DFT results

scheelite hafnium germanate was studied in optB86b-vdW, where its isotropic shear modulus equals 97.7 GPa, its isotropic Young's modulus equals 257 GPa, its isotropic Poisson's ratio equals 0.313, its elastic constant C11 equals 421 GPa, its elastic constant C12 equals 174 GPa and its elastic constant C13 equals 139 GPa.

geikielite (magnesium titanium trioxide) was studied in r2SCAN+rVV10 (remark: the highest polar mode's), where its TO phonon at Γ equals 716 cm⁻¹.

In the lab, LiBa4Ga5Se12 (P-421c) shows a volume of 27.35 Å³/atom (93 K, diffraction). Within r2SCAN+D3, LiBa4Ga5Se12 (P-421c) is found to have a volume of 27.5 Å³/atom.

In the lab, YbB6 (Pm-3m) shows a = 4.144 Å (CaB6 type). ytterbium hexaboride (#221) was studied in HSEsol, where its lattice constant a equals 4.112 Å.

Measurements on V2O3 (R-3c) find an ordered moment of 1.2 μB (for V). corundum-type V2O3 (R-3c) was studied in r2SCAN0, where its spin moment of V equals 1.50 μB.

Within rVV10, orthorhombic potassium tetrathioantimonate is found to have a formation energy of -0.97 eV/atom.

In experiments on AuI (P42/ncm), the formation enthalpy is 0.2 kcal/mol, or 0.0043 eV/atom (298 K). aurous iodide (#138) was studied in r2SCANh, where its formation energy equals -0.12 eV/atom.

As measured, Pt2Nd (Fd-3m) has a = 7.694 Å (C15 Cu2Mg type). Within LAK, C15 Pt2Nd is found to have a lattice constant a of 7.865 Å.

When Cr2(SO4)3 (R-3) is measured, the formation enthalpy is -2949.7 kJ/mol (298 K). Within BEEF-vdW, with its ensemble's spread, chromic sulphate (#148) is found to have a formation energy of -1.47 eV/atom.

hexagonal InGaO3 (P63/mmc) was studied in r2SCAN+D4, where its formation energy equals -2.02 eV/atom.

pyrite-type nickel diselenide (#205) was studied in r2SCAN-L, where its net magnetic moment equals 0.00 μB/atom.

In the lab, P4O10 (amorphous) shows an optical gap of 8.6 eV (UV absorption edge). H-form phosphoric anhydride was studied in HSEsol, where its calculated band gap equals 7.92 eV.

Within optB88-vdW, witherite (barium carbonate) is found to have a calculated least direct gap of 4.41 eV.

In experiments on Y3Al5O12 (Ia-3d), the formation enthalpy is -7177 kJ/mol (298 K, calorimetry). YAG (Y3Al5O12) (Ia-3d) was studied in PBE0, where its formation energy equals -3.44 eV/atom.

In the lab, Cr3Ga (Pm-3n) shows a formation enthalpy of -47.2 kJ/mol (powder, 298 K, direct synthesis calorimetry). Within DFT (r2SCAN), A15 Cr3Ga (Pm-3n) is found to have a formation energy of -0.01 eV/atom.

Experimentally, ZrSiO4 (I41/amd) has a shear modulus of 109 GPa (zircon, single crystal, 298 K, isotropic average, nonmetamict), a Young's modulus of 165 GPa (zircon, ceramic, 298 K), a Poisson's ratio of 0.25 (zircon, 298 K), a C11 of 423.7 GPa (zircon, single crystal, set iii of three), a C12 of 75.3 GPa (zircon, 293 K, resonant ultrasound spectroscopy) and a C13 of 149 GPa (zircon, single crystal, 298 K, nonmetamict). zircon (ZrSiO4) was studied in optB86b-vdW, where its isotropic shear modulus equals 101 GPa, its isotropic Young's modulus equals 263 GPa, its isotropic Poisson's ratio equals 0.298, its elastic constant C11 equals 402 GPa, its elastic constant C12 equals 65.5 GPa and its elastic constant C13 equals 147 GPa.